Calculated properties

crystal & space group & method & volume per atom [Å³/atom] & measured \\
\hline
millerite (nickel(II) sulfide) & R3m & r²SCAN & 13.6 & volume = 13.96 Å³/atom (diffraction) \\
strontium trisulfide & Aea2 & HSE & 25.4 & - \\
Zn3Cd2Se5 & R3m & PET-MAD-S 1.6 (machine-learned potential) & 25.1 & - \\
Al3InSb4 & R3m & r²SCAN & 30.9 & - \\
nickel selenide & R-3m & rVV10 & 18.6 & NiSe (P63/mmc): volume = 15.51 Å³/atom (diffraction) \\
Ti3Ir2CuGaAl2 & Amm2 & r²SCAN & 14.8 & - \\
In2CuAgTe2S2 & Fmm2 & N12 & 26.7 & - \\
Ga3AlAs4 & Amm2 & MACE-MPA-0 (machine-learned potential) & 23.6 & - \\